PBE+D3(BJ) run on AuI (space group P42/ncm) (remark: doubtful) finished: lattice constant c = 13.78 Å, mean distance to the nearest neighbour = 2.637 Å; vs experiment: c = 13.73 Å (AuI type, tetragonal)
SevenNet-0+D3(BJ) (machine-learned potential) run on CaLa₂ZrO₆ (space group P2₁/c) finished: shear modulus (Hill average) = 55.72 GPa, Young's modulus (Hill average) = 145.9 GPa
DFT-PBE run on CrW₂CN₂ (space group Amm2), under uniaxial strain of -0.5% in the [100] direction finished: volume = 10 Å³/atom
MACE-MPA-0+D3(BJ) (machine-learned potential) run on Cd₄HgS₅ (space group Cm) finished: volume = 25 Å³/atom
DFT-PBE run on GaBNP (space group P3m1) finished: elastic constant C33 = 415.9 GPa, elastic constant C44 = 84.11 GPa, Poisson's ratio (Hill average) = 0.201, Vickers hardness (empirical estimate) = 17.57 GPa, longitudinal speed of sound in a polycrystal = 8.471 km/s, transverse speed of sound in a polycrystal = 5.183 km/s
DFT-PBE run on BST 50/50 (space group P4/mmm), under uniaxial strain of +0.75% in the [001] direction finished: energy relative to the unstrained cell = 0.472 meV/atom, uniaxial stress, positive in tension = 1.751 GPa
DFT-PBEsol run on lithium fluoride finished: density = 2.695 g/cm³, mean distance to the nearest neighbour = 1.999 Å, lattice constant a = 3.999 Å, mean distance from the Li site to its 6 nearest neighbours = 1.999 Å; vs experiment: density 2.635 g/cm³ (298 K), a = 4 Å (NaCl type, derived from density with Avogadro number 6.2e23, from measured density)
GFN1-xTB (tight binding) run on InGa₅P₃As₃ (space group P3m1) finished: elastic constant C44 = 24.84 GPa
DFT-PBE run on GeZrO₃ (space group Pm-3m) finished: formation energy = -2.1 eV/atom
PBE0@PBE run on zinc telluride, biaxially strained by -3% in the (110) plane finished: theoretical band gap = 2.6 eV; vs experiment: unstrained ZnTe (F-43m): band gap 2.39 eV (2 K)
PBE0@PBE run on RbPbI₂Br (space group Pmmm), at 6 GPa finished: theoretical band gap = 2.3 eV
GFN1-xTB (tight binding) run on Cu₃Cl₂Br (space group Immm) finished: theoretical band gap = 1.2 eV